| crystal | space group | case | theory | remark | highest optical phonon frequency at Γ [cm⁻¹] | experiment |
|---|---|---|---|---|---|---|
| Sn2AsS | R-3m | - | MACE-MPA-0 (machine-learned potential) | without LO-TO splitting | 149 | - |
| TiNiGe | P-6m2 | on the lattice of TiIrGe | PBEsol | without LO-TO splitting | 229 | - |
| MgAuCu2 | I4/mmm | - | MACE-MPA-0 (machine-learned potential) | without LO-TO splitting | 270 | - |
| PtRh | P-6m2 | - | PBEsol | without LO-TO splitting | 219 | - |
| TaVPt6 | Cmmm | - | HSE06 | without LO-TO splitting | 216 | - |
| LaH2I | R-3m | - | vdW-DF-cx | without LO-TO splitting | 1057 | - |
| GaBP2 | P3m1 | - | PET-OMAD-S (machine-learned potential) | without LO-TO splitting | 697 | - |
| HfTiSn | I4mm | - | PBEsol | without LO-TO splitting | 233 | - |
| rock-salt GaN | Fm-3m | +3% biaxial strain in the (110) plane | HSE06 | without LO-TO splitting | 230 | unstrained GaN (F-43m): highest zone-centre phonon 552 cm⁻¹ |
| Ge3Si | C2/m | - | PBEsol | without LO-TO splitting | 392 | - |
| BaMg4GeSi2 | P4/mmm | - | PET-OMat-S (machine-learned potential) | without LO-TO splitting | 354 | - |
| B4N2AsP | Pm | - | GFN1-xTB (tight binding) | without LO-TO splitting | 968 | - |
| ordered Ta0.25Nb0.75As0.25P0.75 | Pmm2 | - | r2SCAN | without LO-TO splitting | 393 | - |
| cesium hexafluoroosmate(V) (CsOsF6) | R-3 | ε = +3% along [1-100], all other strain components zero | PET-OMat-S (machine-learned potential) | without LO-TO splitting | 621 | - |
| Ir2Si | Fm-3m | - | PET-OMat-S (machine-learned potential) | without LO-TO splitting | 352 | - |
| Hf2SiPTe2 | P-4m2 | - | r2SCAN+D3(BJ) | without LO-TO splitting | 379 | - |
| CuHg2GaTe4 | Cm | - | PBEsol | without LO-TO splitting | 196 | - |
| LaNiAl3 | I-4m2 | - | r2SCAN | without LO-TO splitting | 400 | - |
| AgBSe2 | Cc | - | PBEsol | without LO-TO splitting | 796 | - |
| Cu2Si | Fm-3m | lattice fixed to that of Cu2Ge | PET-OMat-S (machine-learned potential) | without LO-TO splitting | 277 | - |
| NbRhNi2 | P4/mmm | - | HSE06 | without LO-TO splitting | 248 | - |
| SrCa2Ga4 | Immm | +1.2% biaxial strain parallel to (001) | r2SCAN | doubtful: the k-mesh, or the interpolation on it, may be too coarse; without LO-TO splitting | 204 | - |
| trigonal barium disilicide | P-3m1 | at p = 2 GPa | PET-OMAD-S (machine-learned potential) | without LO-TO splitting | 436 | BaSi2 (orthorhombic, Pnma): highest zone-centre phonon 486 cm⁻¹ (film, Raman microscopy) |
| Co3Ag2Cu | C2/m | - | PBEsol | without LO-TO splitting | 258 | - |